Computed values

1. rhombohedral Mg1 O6 W1 Zn2 (R3): DFT (r2SCAN) bulk modulus B0 157 GPa
2. hexagonal Au1 Ir1 O2 (P63/mmc): N12 cell volume per atom 13.0 Å³/atom
3. rhombohedral Hf2 In1 S1 (R3m): SOGGA11 formation enthalpy -0.85 eV/atom
4. tetragonal O6 Pb1 Ta2 (P4/mmm): DFT (PBEsol) cell volume per atom 13.8 Å³/atom
5. rhombohedral Ga1 N4 Sc1 Y2 (R3m), on the lattice of Y2ScInN4: DFT (r2SCAN) mean nearest-neighbour (NN) spacing 2.351 Å, mean bond length between the Ga site and its 6 nearest neighbours 2.290 Å
6. rhombohedral Mg1 Pb4 Se2 Te3 (R3m): MACE-MPA-0 (machine-learned potential) formation enthalpy -0.56 eV/atom
7. rhombohedral ordered Sc0.5Al0.5N (R-3m), at 5 GPa: PBE0 calculated smallest direct gap 4.615 eV
8. SnGe3Si6 (I-4m2), -2% uniaxial strain along [110]: PET-MAD-S 1.6 (machine-learned potential) (remark: without LO-TO splitting) maximum zone-center phonon frequency (no LO-TO splitting) 478 cm^-1
9. monoclinic Ac1 Na1 Se4 Sr2 (P2/m): DFT (LDA) cell volume per atom 28.8 Å³/atom
10. ThO2 (Fm-3m), -0.75% uniaxial strain along [111]: DFT (r2SCAN) lowest zone-center optical phonon frequency (negative if imaginary) 272.4 cm^-1, lattice thermal conductivity at room temperature, averaged over x, y and z 15.83 W m-1 K-1, lattice thermal conductivity perpendicular to the c axis at room temperature 15.68 W m-1 K-1, c-axis phonon thermal conductivity κph at room temperature 16.13 W m-1 K-1, mean phonon thermal conductivity κph at room temperature, excluding phonon-isotope scattering 15.84 W m-1 K-1 [experiment: unstrained ThO2 (Fm-3m): thermal conductivity 14 W/(m K) (300 K), thermal conductivity 13 W/(m K) (300 K), thermal conductivity 10 W/(m K)]
11. triclinic Al1 Nb1 W10 (P-1): hybrid DFT (HSE06) density of states within about 0.4 eV of the Fermi energy 0.416 states/eV per atom
12. rhombohedral Mg1 O7 Zn6 (R3m): DFT (r2SCAN) calculated smallest direct gap 1.333 eV
13. rhombohedral ordered MgSe0.5Te0.5 (R-3m): DFT (PBEsol) (remark: without LO-TO splitting) maximum zone-center phonon frequency (no LO-TO splitting) 310 cm^-1
14. monoclinic Ag3 Al1 Ga2 O6 (C2/m), +2% uniaxial strain along [001]: DFT (PBEsol) strain energy Es 2.604 meV per atom, applied uniaxial stress (σ > 0 for tension) 3.695 GPa
15. monoclinic Ba1 Br2 O2 Pb1 Zn1 (Cm): DFT (r2SCAN) lowest zone-center optical phonon frequency (negative if imaginary) 51.59 cm^-1, average ε∞ 4.236, directionally averaged long-wavelength refractive index 2.058
16. monoclinic Ga1 O8 V3 (Cm): mBEEF magnetic moment 0.17 μB/atom
17. hexagonal Ge1 Ni2 Zr1 (P63/mmc): DFT (r2SCAN) phonon contribution to the basal-plane electrical resistivity at room temperature 25.83 uOhm cm, c-axis electron-phonon resistivity at room temperature 107.1 uOhm cm, e-ph coupling constant 0.444, electron mean free path λ (300 K) 5.624 nm
18. cubic Co1 Sb1 Zn1 (F-43m): hybrid DFT (HSE06) bulk modulus B0 120 GPa
19. Pb3Hg2Se5 (R3m): HSE12 calculated smallest direct gap 1.509 eV
20. hexagonal Mo1 N1 (P63/mmc), +2.4% biaxial strain in the (10-10) plane: hybrid DFT (HSE06) density of states within about 0.2 eV of the Fermi energy 0.297 states/eV per atom, strain energy Es 29.16 meV per atom, mean in-plane stress σ∥ (positive = tensile) 19.01 GPa
21. trigonal N2 Se1 Th2 (P-3m1), +2% uniaxial strain along [1-100]: DFT (r2SCAN) total (electronic + ionic) dielectric constant 21.8
22. cubic Ba1 Ga1 H5 (F-43m): PET-OMAD-S+D3(BJ) (machine-learned potential) cell volume per atom 10.9 Å³/atom
23. monoclinic Be1 Hg1 S2 Se2 Zn2 (P2): DFT (r2SCAN) calculated energy gap 1.54 eV
24. tetragonal Ba3 Ge1 Se5 (I4/mcm): DFT (r2SCAN) formation enthalpy -1.73 eV/atom